Formula; Symmetry; System; Functional; Remark; Result; experiment
indium niobium sulfide (InNbS₄); No. 166; -; WC; -; electronic DOS in a window of about ±0.2 eV centered on the Fermi energy 0.471 states/eV per atom; -
cubic TaC; -; -; GGA-PBE; -; "electronic DOS in a window of about ±0.2 eV centered on the Fermi energy 0.321 states/eV per atom; mean carrier speed at the Fermi energy 9.444 10⁵ m/s; Hill shear modulus 218.5 GPa; VRH Young's modulus 535.8 GPa; elastic stiffness c11 727.5 GPa; elastic stiffness c12 125.3 GPa"; shear modulus = 216 GPa (room-temperature experiment of Brown et al. 1966), Young's modulus = 560 GPa, C11 = 595 GPa (B1, single crystal, ultrasonics), C12 = 150 GPa (B1, single crystal, neutron data)
Pd-Au-Sn compound PdAuSn₂; No. 164; under uniaxial strain of -1% in the [0001] direction; LDA; -; "electronic DOS in a window of about ±0.2 eV centered on the Fermi energy 0.375 states/eV per atom; mean carrier speed at the Fermi energy 9.078 10⁵ m/s"; -
TaNb4N5; C2/m; at 10 GPa; r²SCAN; -; electronic DOS in a window of about ±0.2 eV centered on the Fermi energy 0.340 states/eV per atom; -
yttrium rhenium osmium silicide (YReOs₂Si₂); No. 65; -; LDA; -; electronic DOS in a window of about ±0.2 eV centered on the Fermi energy 0.723 states/eV per atom; -
hcp Ag; -; (0001)-plane biaxial strain: -3%, cell clamped out of plane; LDA (VWN); doubtful; electronic DOS in a window of about ±0.2 eV centered on the Fermi energy 0.282 states/eV per atom; -
cobalt zinc telluride (CoZnTe₂); No. 166; -; GGA-PBE; -; "electronic DOS in a window of about ±0.2 eV centered on the Fermi energy 0.652 states/eV per atom; mean carrier speed at the Fermi energy 4.296 10⁵ m/s; Hill shear modulus 20.55 GPa; VRH Young's modulus 55.05 GPa; elastic stiffness c11 99.89 GPa; elastic stiffness c12 50.85 GPa"; -
yttrium cobalt boride (YCo₃B₂); No. 191; -; GGA-PBEsol; -; electronic DOS in a window of about ±0.2 eV centered on the Fermi energy 0.555 states/eV per atom; -
Ti2Nb2MoN5; Cm; +2.4% biaxial strain in the (001) plane; GGA-PBEsol; -; "electronic DOS in a window of about ±0.2 eV centered on the Fermi energy 0.475 states/eV per atom; elastic strain energy 19.84 meV atom⁻¹; average of the two in-plane principal stresses (tension taken as positive) 12.96 GPa"; -
W₂V₂CN₃; No. 25; -; WC; -; electronic DOS in a window of about ±0.2 eV centered on the Fermi energy 0.291 states/eV per atom; -
Ti-Nb-Co compound TiNbCo₄; No. 216; -; vdW-DF-cx; -; electronic DOS in a window of about ±0.2 eV centered on the Fermi energy 1.461 states/eV per atom; -
chromium molybdenum oxide (CrMoO₆); No. 123; with the lattice vectors of WMoO₆; GGA-PBE; -; "electronic DOS in a window of about ±0.2 eV centered on the Fermi energy 0.542 states/eV per atom; spin polarisation in the vicinity of the Fermi level -38.38 %; largest single-site spin moment (m_max) 0.304 μ_B"; -